| crystal | symmetry | method | V/N [Å3/atom] | observed |
|---|---|---|---|---|
| ordered Cd0.2Zn0.8S0.4Se0.6 | No. 160 | PBEsol | 22 | - |
| zirconium disulfide | No. 36 | rev-vdW-DF2 | 23 | - |
| NbNi3 | P63/mmc | r2SCAN+rVV10 | 12 | NbNi3 (Pmmn): volume = 12.32 Å³/atom (diffraction) |
| Mg2MnI3Br3 | No. 1 | rVV10 | 31 | - |
| arsenic triselenide | No. 164 | rVV10 | 25 | As2Se3 (P21/c): volume = 25.93 Å³/atom (diffraction) |
| Sr5Ca | P-62m | BEEF-vdW | 54 | - |
| Co2Pt | I4/mmm | MACE-MPA-0 (machine-learned potential) | 13 | - |
| titanium palladium silicide (TiPdSi) | No. 62 | r2SCAN+D3(BJ) | 14 | - |